Formula	Space group	Functional	Computed band gap [eV]	experiment
Ti3Nb2Ge3	P63/mcm	r²SCAN	0.00	-
Eu₂HI₂F	P4̄m2	HSE	2.96	-
CsCl-type RuSi	-	HSE	0.00	RuSi (P213): band gap = 0.26 eV (electrical transport)
K2MnH9	P-62m	HSE	5.35	-